PBEsol predicts that CuFeSb (space group #160) has a second-order elastic constant C13 of 68.14 GPa, a second-order elastic constant C33 of 178.3 GPa, a second-order elastic constant C44 of 42.13 GPa, a maximum site-projected spin moment of 2.582 μB, an isotropic Poisson ratio (VRH) of 0.332 and a polycrystalline longitudinal sound velocity of 4.414 km s⁻¹. Measurements on CuFeSb (P4/nmm) find an ordered moment of 1.5 μB (for Fe, neutron powder diffraction).
r²SCAN+SOC gives the (100) surface of SrRhSn (space group P4/nmm) (6.7 Å film) a workfunction of 2.89 eV.
LDA predicts that GaBNP (space group #12) (remark: doubtful: it includes the strain energy of another functional's geometry) has a ΔH_f of -0.40 eV per atom.
r2SCAN predicts that ordered Ga0.6Al0.4As0.4Sb0.6 (100) (space group #119) (4.2 Å slab) (remark: doubtful: the cells may differ in a second way, such as a distortion that only some of them made, so their differences needn't come from the stated change) has a surface energy per unit area of 0.52 J/m2.
vdW-DF-C09 predicts that Al(Ge) (site 2 of 3) in Y2AgNi3Ge4 (space group #21) (substitution level 1/12) has a mean density of states in a window of roughly ±0.4 eV centred on E_F of 0.481 states/eV per atom.
HSE12s gives WRhPt (010) (space group #44) (9.7 Å slab) (remark: doubtful: it includes the strain energy of another functional's geometry) a surface energy per unit area of 3.50 J/m2.
HSE06 predicts that a (11-20) film of PdAuSnSb (about 8 Å thick, with Pb for the outermost Sn) has a workfunction of 4.44 eV.
HSE06 gives LaInOSe2 (110) (space group #39) (5.3 Å slab) a calculated E_g of 2.86 eV.